## monoclinic H1 I3 O9 Sr1 in P21/c
r2SCAN+rVV10 results
cohesive energy: 3.42 eV per atom

## beta-Nb3Br8
LAK results
calculated band gap: 0.80 eV
observed: optical gap = 0.37 eV (layer-dimerized low-temperature phase, single crystal, FTIR transmission spectroscopy)